DFT results

Q: What does PBEsol+DMFT give for AgCo$_2$Ru (P3m1, #156)?
A: The largest persistent d-electron local moment in the paramagnet is 1.105 μ_B, the max. d-shell μ$_{inst}$ is 1.730 μ_B and the quasi-particle mass in units of the bare band mass is 2.465.

Q: What does PBEsol give for Cu$_2$ScAlO$_2$Te$_2$ (P4mm, #99)?
A: The E$_{form}$ is -1.36 eV atom⁻¹.

Q: What does WC give for CuKCl$_2$ (R$\bar{3}$m, #166) ((0001) in-plane biaxial strain of -1%)?
A: The V/N is 34.6 Å^3/atom.

Task: estimate the optB86b-vdW result for ZrMoS4 (Cm).
Answer: V/N 19.5 Å^3/atom

Task: estimate the HLE17 result for BeNa$_2$GeSe$_2$S$_2$ (C2, #5).
Answer: orientationally averaged effective hole mass (harmonic average) 0.762 m0

Q: What does r²SCAN give for Ag$_2$CuSr$_3$As$_3$ (R32, #155) (at p = 6 GPa) (remark: without LO-TO splitting)?
A: The highest-frequency Γ mode without LO–TO splitting is 250 1/cm.

Q: What does r²SCAN give for PbGeSi (C2/m)?
A: The calculated density is 6.302 g/cm3, the mean nearest-neighbour (NN) spacing is 2.502 Å, the cell length a is 14.01 Å, the cell length b is 4.198 Å, the unit-cell edge length c is 6.091 Å and the cell angle beta (conventional cell) is 115.0 deg.

Q: What does PBEsol give for ordered Cs$_{1.5}$Rb$_{0.5}$N$_3$I (P4, #75) (remark: doubtful)?
A: The orientationally averaged effective hole mass (harmonic average) is 1.414 m0.

Q: What does MACE-MPA-0 (machine-learned potential) give for HfMn3CuZn (R3m)?
A: The bulk modulus B is 135 GPa.

Task: estimate the HSE06+BSE result for Al$_2$GaN$_3$ (I$\bar{4}$m2, #119) (under uniaxial strain of +1.6% in the [100] direction).
Answer: 589 nm refractive index with excitonic contributions included 2.289
Experiment gives Al2GaN3 (alloy, P63mc) a refractive index of 2.176 (film, in the basal plane, prism coupling at 632.8 nm).

Q: What does HSE06 give for AlZnLiSc (F$\bar{4}$3m, #216)?
A: The stiffness matrix element C44 is 66.62 GPa, the Poisson's ratio (Hill) is 0.216, the isotropic aggregate V$_P$ is 6.092 km/s, the transverse wave speed c$_T$ in a polycrystalline solid is 3.667 km/s and the Debye characteristic temperature from elastic data is 476.9 K.

Q: What does HISS give for Z-phase TaCrN (P4/nmm) (+0.5% biaxial strain in the (100) plane)?
A: The calculated bandgap energy is 0.00 eV.

Task: estimate the HSE06+D3 result for TiW2O8 (P-3m1) (on the lattice of HfW2O8).
Answer: wavenumber of the lowest-lying optical phonon at the Brillouin zone centre (negative if imaginary) 68.81 1/cm

Task: estimate the evGW@r2SCAN result for AsSO$_3$F (P2$_1$/m, #11).
Answer: calculated bandgap energy 7.17 eV

Q: What does HSE06 give for IrCdNaH$_6$ (F$\bar{4}$3m, #216)?
A: The calculated E$_g$ (direct) is 5.135 eV.

Q: What does MACE-MPA-0+D3(BJ) (machine-learned potential) give for PbLaSbO$_6$ (P312, #149)?
A: The V/N is 15.0 Å^3/atom.

Task: estimate the r²SCAN result for Pt$_2$BaAs (I$\bar{4}$2d, #122) (at p = 0.5 GPa).
Answer: cell length a 5.214 Å, unit-cell edge length c 16.16 Å, calculated density 9.108 g/cm3, mean nearest-neighbour (NN) spacing 2.673 Å, shortest As–X distance (X in the first shell) 2.406 Å and longest As–X distance (X = first-shell neighbor) 2.406 Å

Q: What does AM05 give for Ba5Ca (P4/mmm)?
A: The V/N is 52.6 Å^3/atom.

Q: What does HSE06 give for TlAgGeF$_6$ (P312, #149)?
A: The calculated E$_g$ (direct) is 5.129 eV.

Task: estimate the LC-ωPBE result for KLaSi2O6 (Fm-3m).
Answer: bulk modulus B 253 GPa

Task: estimate the LDA result for Al$_3$GaIn$_2$Sb$_6$ (P$\bar{4}$m2, #115) (remark: doubtful).
Answer: electron effective mass m* 0.06 m0

Q: What does PBEsol give for SnCdPb$_2$S$_4$ (R$\bar{3}$m, #166) (remark: without LO-TO splitting)?
A: The highest-frequency Γ mode without LO–TO splitting is 241 1/cm.

Task: estimate the r²SCAN result for tetragonal Ag$_2$CdI$_4$ (I$\bar{4}$2m, #121).
Answer: E$_{form}$ -0.62 eV atom⁻¹

Q: What does r²SCAN give for CrB-type CoY (Cmcm, #63) (remark: without LO-TO splitting)?
A: The highest-frequency Γ mode without LO–TO splitting is 273 1/cm.